First-principles data

compound, symmetry, case, theory, remark, result, expt.
MnFe, "P4/mmm, No. 123", "biaxial ε∥ = -3%, (100) plane", DFT-r2SCAN, doubtful, density of states within about 0.2 eV of the Fermi energy 1.353 states/eV per atom; average electron speed at the Fermi level 3.476 10⁵ m/s, -
HfTa₂C₃, "P2₁/m, No. 11", -, PET-OMAD-S (machine-learned potential), -, arithmetic mean of the Voigt and Reuss shear moduli 167.2 GPa; Young's modulus (Voigt–Reuss–Hill average) 418.8 GPa; highest zone-center phonon frequency of the computed cell 667.3 cm⁻¹; total energy with respect to the P2/m-ordered phase -9.354 meV per atom; VRH Poisson's ratio 0.252; isotropic aggregate VP 5.979 km/s, -
Ge₇C, "P-43m, No. 215", -, SevenNet-l3i5 (machine-learned potential), -, bulk elastic modulus 62 GPa, -
BaSnZr₂O₆, "Pmm2, No. 25", -, MACE-MPA-0 (machine-learned potential), -, cell volume per atom 15.4 Å³/atom, -
CsKMgSe₂, "P-4m2, No. 115", -, DFT-r2SCAN, -, effective mass of electrons 0.32 m_e, -
NaV₆O₁₅F, "Amm2, No. 38", -, DFT-r2SCAN, -, maximum local spin moment 0.000 μB, -
fcc iridium, "Fm-3m, No. 225", -, AM05, -, cell volume per atom 14.0 Å³/atom, volume 14.15 Å³/atom (diffraction)
MoSeTe, "P3m1, No. 156", ordered P3m1 structure with 14% unlike-atom pairs, DFT (LDA), -, cell volume per atom 22.1 Å³/atom, -
chalcopyrite magnesium silicon nitride, "I-42d, No. 122", +1% uniaxial deformation along [110], DFT-PBEsol, -, lattice constant a 4.635 angstrom; c-axis lattice parameter 7.919 angstrom; volumetric mass density 3.139 g/cm3; mean distance to the closest neighbouring atom 1.841 angstrom; minimum first-shell distance around Mg 2.099 angstrom; distance from magnesium to the furthest atom in its first coordination sphere 2.104 angstrom, "unstrained MgSiN2 (Pna21): density 3140 kg/m³ (ceramic, 300 K)"
rutile tin dioxide, "P4₂/mnm, No. 136", -, DFT-PBE, doubtful, low-frequency dielectric constant 12.8, "static permittivity 13 (cassiterite, natural mineral, dielectric-liquid separation method)"
WSSe, "R3m, No. 160", -, HSE06@PBE, -, calculated band gap 1.26 eV, "WSSe (R3m): optical gap 1.84 eV (film, 1 layer, photoluminescence band centre)"
Ti₄CN₃, "C2/m, No. 12", "biaxial ε∥ = +1.2%, (001) plane", DFT-r2SCAN, -, density of states within about 0.2 eV of the Fermi energy 0.358 states/eV per atom, -
Cu2ZrSiO6, R3, -, DFT-PBEsol, -, maximum local spin moment 0.612 μB, -
HfPtSe₄, "P2/m, No. 10", "biaxial ε∥ = -1.5%, (100) plane", PBE+D3(BJ), -, cell volume per atom 22.0 Å³/atom, -
ordered Al₁.₅Ga₀.₅O₃, "Cm, No. 8", "biaxial ε∥ = -1.5%, (010) plane", DFT-r2SCAN, -, lowest Γ-point phonon frequency excluding acoustic modes (imaginary reported as negative) 164.2 cm⁻¹, -
Hf3Nb3CN5, P2/m, -, PET-MAD-S 1.6 (machine-learned potential), without LO-TO splitting, highest-frequency Γ mode without LO–TO splitting 646 cm⁻¹, -
cubic potassium cadmium fluoride, -, -, DFT-PBEsol, -, cell volume per atom 16.8 Å³/atom, KCdF3 (Pnma): volume 16.13 Å³/atom (diffraction)
SrZn₂, "Cmmm, No. 65", -, PBE+D3(BJ), doubtful: it includes the strain energy of another functional's geometry, formation energy per atom -0.19 eV/atom, -
Ge₂Si, "Pmn2₁, No. 31", -4.5% uniaxial deformation along [001], DFT (LDA), -, longitudinal stress in uniaxial tension (+) or compression (−) -4.208 GPa, -
FePd₂Pt, "Pmmm, No. 47", -, DFT-r2SCAN, doubtful: it includes the strain energy of another functional's geometry, formation energy per atom -0.14 eV/atom, -
K₁₀N₃I, "P-6m2, No. 187", +1.2% uniaxial deformation along [0001], DFT-PBEsol, -, strain averaged over the two transverse directions -0.173 %, -
TiCu, "P4/nmm, No. 129", "biaxial ε∥ = -4.5%, (001) plane", WC, -, calculated band gap 0.00 eV, -
Ti₂CoCu, "P4/mmm, No. 123", "[100] axis strained by +2%, remaining dimensions unchanged", revPBE, -, calculated band gap 0.00 eV, -
La2AgInSb4, P-4m2, -, DFT-PBEsol, -, formation energy per atom -0.66 eV/atom, -
Cd3In2GeO8, Cm, -, DFT-PBE, -, effective mass of electrons 0.13 m_e, -
Pb₂SbNbO₆, "Amm2, No. 38", -, DFT-PBE, doubtful, effective mass of electrons 0.59 m_e, -
ScVTe₄, "P-6m2, No. 187", -, DFT (LDA), -, magnetic moment per atom 0.15 μB/atom, -
ordered NiS₀.₅Se₀.₅, "P-4m2, No. 115", -, DFT-PBE, -, volumetric mass density 5.433 g/cm3; mean distance to the closest neighbouring atom 2.211 angstrom; lattice constant a 3.688 angstrom; c-axis lattice parameter 5.133 angstrom; average of the 4 shortest interatomic distances from the Ni site 2.249 angstrom, -
Sn₂Si₄C₅Ge, "Cm, No. 8", -, DFT-PBEsol, -, formation energy per atom 0.27 eV/atom, -
ordered Sn₀.₂₅Si₀.₇₅, "R3m, No. 160", cell parameters taken from GeSi₃, GFN1-xTB (tight binding), without LO-TO splitting, highest-frequency Γ mode without LO–TO splitting 512 cm⁻¹, -
VZrN₂Cl, "F222, No. 22", -, SevenNet-l3i5 (machine-learned potential), -, formation energy per atom -0.84 eV/atom, -
NbOBrI, -, "nanosheet, +0.75% equibiaxial in-plane strain", PBE0@PBE, -, E_vac − E_CBM 3.87 eV, -